DFT results

DFT-PBEsol gives In1 N2 Sc1 (C2/m) (remark: doubtful) a hole conductivity effective mass (directional harmonic mean) of 0.708 mₑ. DFT-PBEsol predicts that In1 O3 W1 (Pm-3m) (starting from the Pm-3m structure) has a volume of 12.4 Å³ per atom. PET-MAD-S 1.6 (machine-learned potential) predicts that Mg3 Se1 Te2 (P3m1) (remark: without LO-TO splitting) has a maximum zone-center phonon frequency (no LO-TO splitting) of 312 cm-1. DFT-PBE gives lithium aluminate (R-3m) a volume of 10.0 Å³ per atom. Measurements on LiAlO2 (P41212) find a volume of 10.43 Å³/atom (345 K, diffraction). PW91 gives CdMn4S5 (R-3m) (-0.75% biaxial strain in the (0001) plane) a net magnetic moment μ of 1.73 μB per atom. HSEsol gives Cd1 O4 Pb1 Zn1 (Pmma) a computed VBM–CBM gap of 1.02 eV. PBE+U gives Fe1 Ni2 O3 (P-3m1) (under biaxial strain of +1.6% in the (10-10) plane) (remark: not the ground state) a net magnetic moment μ of 1.33 μB per atom. PET-OMAD-S (machine-learned potential) gives C11b molybdenum disilicide (uniaxial strain ε = -0.8% along [110]) a volume of 13.2 Å³ per atom. In the lab, unstrained MoSi2 (I4/mmm) shows a volume of 13.42 Å³/atom (diffraction). DFT-r2SCAN gives I1 Mg1 P1 Zn1 (P3m1) an average electron effective mass of 0.23 mₑ. DFT-PBE predicts that Al1 Mn1 S7 Sm3 (P6_3) has a formation enthalpy of -1.93 eV atom⁻¹. Stillinger-Weber (force field) predicts that Cd2 S1 Se1 (R3m) has a Hill-averaged shear modulus GH of 35.93 GPa, a Young's modulus E in the Hill approximation of 89.13 GPa, a C11 of 107.8 GPa, a C12 of 33.72 GPa, a C13 of 30.07 GPa and a C33 of 111.5 GPa. DFT-PBEsol predicts that InGa3Sb4 (P3m1) (remark: doubtful) has a C44 of 21.72 GPa, an isotropic Poisson ratio (VRH) of 0.278, a Vickers hardness HV from an empirical formula of 3.783 GPa, an isotropic aggregate VP of 3.815 km s⁻¹, a polycrystalline transverse sound velocity of 2.115 km s⁻¹ and an elastic-constant Debye temperature TD of 225.6 K. DFT (LDA) predicts that PbMnI4 (R-3m) (+1% biaxial strain in the (0001) plane, other dimensions held) has a largest atomic spin magnetic moment of 4.775 μB. DFT-PBE predicts that MoW (P4/mmm) has an average DOS within approximately ±0.2 eV of the Fermi level of 0.775 states/eV per atom and a mean magnitude of the group velocity on the Fermi surface of 6.919 10⁵ m/s. AM05 predicts that Mo1 N2 Ti1 (P3m1) has a formation enthalpy of -1.28 eV atom⁻¹. DFT-PBEsol gives MoP (P-6m2) (-1% biaxial strain in the (0001) plane) a strain component in the direction normal to (0001) of 0.639 %. PET-OMat-S (machine-learned potential) predicts that C4 Nb1 Ta1 V2 (C2/m) has a wavenumber of the lowest-lying optical phonon at the Brillouin zone centre (negative if imaginary) of 118.8 cm-1. DFT-PBEsol gives CoZnAsBr (R3m) (+2.4% biaxial strain in the (0001) plane) a unit-cell edge length a of 3.582 Å, a unit cell dimension c of 21.76 Å, a mass per unit volume of 5.751 g/cm3, an average distance from each atom to its closest neighbor of 2.321 Å, a shortest Br nearest-neighbour distance of 2.382 Å and a maximum distance from Br to its first-shell neighbors of 2.603 Å. DFT-PBEsol predicts that Mo1 N2 Zr1 (P-3m1) (uniaxial strain ε = -2% along [0001]) has a volume of 10.8 Å³ per atom. PBE+D3 gives a sheet of GaSe (-1.5% uniaxial strain in its plane, at right angles to a shortest lattice vector) an EA of 3.84 eV. rSCAN predicts that As1 Au1 Cl1 Sb1 (P3m1) (2 GPa) has an average DOS within approximately ±0.4 eV of the Fermi level of 0.413 states/eV per atom. rVV10 gives Mo3 O12 W1 (Pm) (uniaxial strain ε = +0.75% along [100]) a unit-cell edge length a of 3.936 Å, a b of 3.726 Å, a unit cell dimension c of 14.11 Å, a mass per unit volume of 5.327 g/cm3, an average distance from each atom to its closest neighbor of 1.783 Å and a shortest Mo nearest-neighbour distance of 1.689 Å. mBJ predicts that GaAl2Sb2As (Imm2) (+1.5% biaxial strain in the (001) plane) has a computed minimum direct energy gap of 1.173 eV. DFT-PBE gives Ca1 O8 Sc2 Si2 (P-3c1) a volume of 14.9 Å³ per atom. HSE06+SOC gives zinc telluride a computed minimum direct energy gap of 1.798 eV. When it is measured, the band gap is 2.26 eV (bulk). DFT-HSE06 gives Ga1 In1 Sb2 (P3m1) (+4.5% shear deformation between [11-20] and [1-100]) (remark: doubtful: the step to a band edge, which was taken from another method's bands, may not hold here) a computed VBM–CBM gap of 0.00 eV. As measured, unstrained Ga0.5In0.5Sb (alloy, F-43m) has a band gap of 0.43 eV. DFT-PBE predicts that Mo1 Re1 Te4 (P-6m2) (1 GPa) (remark: doubtful) has a largest atomic spin magnetic moment of 0.612 μB. DFT-PBEsol gives CsCl-type CoSi (Pm-3m) a volume of 10.5 Å³ per atom. DFT-PBEsol predicts that Cd4 Se5 Zn1 (I-4m2) (uniaxial strain ε = +1.6% along [001]) has an average electron effective mass of 0.05 mₑ. HSE06@PBE predicts that Ga8 S3 Se5 (P3m1) (under biaxial strain of +0.5% in the (0001) plane) has a computed minimum direct energy gap of 1.782 eV. PBE+U predicts that LiMnRhO4 (Imma) (+2% uniaxial strain along [100], other dimensions held) has a largest atomic spin magnetic moment of 3.085 μB. DFT (LDA) predicts that Al1 B1 N2 (P3m1) has a computed VBM–CBM gap of 0.00 eV.